First-principles data

Calculations on the (100) surface of Rh2Si (Pnma) (outer planes as cut: Rh/Rh/Rh/Si at depths of 0.0/0.3/1.0/1.3 Å, axes: 5.5 × 3.9 × 7.4 Å) with r²SCAN+rVV10//rev-vdW-DF2 (remark: not checked against measurements) yield a workfunction of 4.35 eV. In experiments on IrSi (Pnma), the work function is 5.08 eV (photoemission in UHV). With optB88-vdW//rev-vdW-DF2, we obtain for the (101) surface of iridium monosilicide (Pnma) (outer planes as cut: Ir2/Si/Si/Si at depths of 0.0/0.2/0.7/1.7 Å, axes: 5.6 × 3.3 × 6.3 Å) (remark: not checked against measurements) a workfunction of 4.95 eV. When Co (phase not stated) is measured, the work function is 5 eV (clean surface in vacuum). With DFT (PBEsol), we obtain for the (01-14) surface of cobalt metal (P63/mmc) (unreconstructed, vicinal to (0001)) (remark: not checked against measurements) a workfunction of 4.58 eV. Calculations on the (210) surface of platinum dialuminide (Fm-3m) (outer planes as cut: Al2/Pt/Al2/Pt at depths of 0.0/0.7/1.3/2.0 Å) with rev-vdW-DF2 (remark: not checked against measurements) yield a workfunction of 4.41 eV. With r2SCAN meta-GGA, we obtain for (111) cleavage with Co replacing Al atoms at the fracture plane in aluminium (Fm-3m) (3.63 Co per nm² or 1 per 4 primitive cells of the plane, neutral cell, cut between atomic planes 2.30 Å apart, with Co on the relaxed surface after cleaving) a workfunction (of the face with Co) of 4.08 eV. When WSi2 (I4/mmm) is measured, the work function is 4.7 eV (300 K). With optB88-vdW//rev-vdW-DF2, we obtain for the (101) surface of WSi2 (I4/mmm) (outer planes as cut: Si/W/Si/Si at depths of 0.0/1.0/2.0/3.0 Å, axes: 3.2 × 3.2 × 7.9 Å) (remark: not checked against measurements) a workfunction of 5.19 eV. With DFT (PBEsol), we obtain for Cu(111) under 3% of biaxial compression a workfunction of 5.06 eV. Calculations on the (5 -1 1) facet of nickel monoaluminide (Pm-3m) (unreconstructed, vicinal to Al-ended (100), second lowest-energy edge termination in PBEsol at midway chemical potentials, whose least coordinated atom is Al with 6 neighbours, stoichiometric) with r²SCAN+rVV10 on rescaled PBEsol geometries (remark: not checked against measurements) yield a workfunction of 4.02 eV. Calculations on the (132) surface of cobalt disilicide (fluorite structure, unreconstructed, terrace ending in a whole Si-Co-Si layer, vicinal to (111), second lowest-energy edge termination in PBEsol at midway chemical potentials, whose least coordinated atom is Si with 5 neighbours, stoichiometric) with r²SCAN+rVV10 on rescaled PBEsol geometries (remark: not checked against measurements) yield a workfunction of 5.00 eV. When CoSi (P213) is measured, the work function is 4.87 eV (polycrystal). Calculations on the (201) surface of cobalt monosilicide (P213) (outer planes as cut: Si/Si/Si/Co at depths of 0.0/0.4/0.6/0.8 Å) with RPBE//rev-vdW-DF2 (remark: not checked against measurements) yield a workfunction of 4.62 eV. Calculations on the (243) surface of scandium trialuminide (L12 structure, unreconstructed, vicinal to (111), second lowest-energy edge termination in PBEsol at midway chemical potentials, whose least coordinated atom is Al with 6 neighbours, with 0.33 fewer Sc atoms per period than the crystal and its terraces would have) with r²SCAN+rVV10 on rescaled PBEsol geometries (remark: not checked against measurements) yield a workfunction of 4.45 eV. With optB88-vdW//rev-vdW-DF2, we obtain for the (001) surface of TiSi (Pnma) (outer planes as cut: Si/Ti/Ti/Si at depths of 0.0/0.1/1.4/1.5 Å, axes: 6.5 × 3.6 × 5.0 Å) (remark: not checked against measurements) a workfunction of 4.27 eV. Calculations on the (111) surface of HfSi (Pnma) (outer planes as cut: Si/Hf/Si/Hf at depths of 0.0/0.7/0.8/1.1 Å, axes: 6.9 × 3.8 × 5.2 Å) with RPBE//rev-vdW-DF2 (remark: not checked against measurements) yield a workfunction of 4.11 eV. In the lab, TiN (Fm-3m) shows a work function of 3.75 eV. With RPBE on rescaled PBEsol geometries, we obtain for the (153) surface of titanium(III) nitride (Fm-3m) (unreconstructed, vicinal to N-ended (111), lowest-energy edge termination in PBEsol at midway chemical potentials, whose least coordinated atom is N with 3 neighbours, with 1 fewer N atom per period than the crystal and its terraces would have) (remark: not checked against measurements) a workfunction of 3.65 eV. With DFT (PBEsol), we obtain for Ir(111) with Pd in a quarter of its top layer (remark: the added element's arrangement is assumed) a workfunction of 5.50 eV. Experiment gives PtSi (Pnma) a work function of 5.4 eV (300 K). With r²SCAN+rVV10//rev-vdW-DF2, we obtain for the (100) surface of platinum monosilicide (Pnma) (outer planes as cut: Pt/Pt/Si/Si at depths of 0.0/0.1/1.0/1.9 Å, axes: 5.7 × 3.6 × 6.0 Å) (remark: not checked against measurements) a workfunction of 5.32 eV. Calculations on the (201) surface of rhodium monosilicide (Pnma) (outer planes as cut: Rh/Rh/Si/Si at depths of 0.0/0.2/0.3/1.2 Å, axes: 5.6 × 3.1 × 6.4 Å) with optB88-vdW//rev-vdW-DF2 (remark: not checked against measurements) yield a workfunction of 4.65 eV. In the lab, MoSi2 (I4/mmm) shows a work function of 4.73 eV. With rev-vdW-DF2, we obtain for the (110) surface of moly disilicide (I4/mmm) (axes: 3.2 × 3.2 × 7.9 Å) (remark: not checked against measurements) a workfunction of 4.43 eV. Measurements on Ti (hcp, P63/mmc) find a work function of 4.33 eV. With r²SCAN+rVV10 on rescaled PBEsol geometries, we obtain for the (01-14) surface of titanium (P63/mmc) (unreconstructed, vicinal to (0001)) (remark: not checked against measurements) a workfunction of 3.78 eV. Experiment gives NiSi (Pnma) a work function of 4.82 eV. With rev-vdW-DF2, we obtain for the (101) surface of nickel monosilicide (Pnma) (outer planes as cut: Ni/Ni/Si/Si at depths of 0.0/0.1/0.2/0.8 Å, axes: 5.2 × 3.4 × 5.6 Å) (remark: not checked against measurements) a workfunction of 4.97 eV. Calculations on (0001) cleavage with Ca replacing Ru atoms at the fracture plane in elemental ruthenium (P63/mmc) (3.95 Ca per nm² or 1 per 4 primitive cells of the plane, neutral cell, cut between atomic planes 2.13 Å apart, with Ca on the relaxed surface after cleaving) with r2SCAN meta-GGA yield a workfunction (of the face with Ca) of 2.70 eV. Calculations on the (100) surface of Mo3Al (Pm-3n) (outer planes as cut: Mo/AlMo2/Mo/AlMo2 at depths of 0.0/1.2/2.5/3.7 Å) with RPBE//rev-vdW-DF2 (remark: not checked against measurements) yield a workfunction of 3.94 eV. Experiment gives Ni2Si (Pnma) a work function of 4.94 eV. With r²SCAN+rVV10//rev-vdW-DF2, we obtain for the (111) surface of dinickel silicide (Pnma) (outer planes as cut: Si/Ni2/Si/Si at depths of 0.0/0.2/0.4/0.6 Å, axes: 5.0 × 3.7 × 7.0 Å) (remark: not checked against measurements) a workfunction of 4.80 eV. With RPBE, we obtain for Ta(110) with Al in a quarter of its top layer (remark: the added element's arrangement is assumed) a workfunction of 4.29 eV.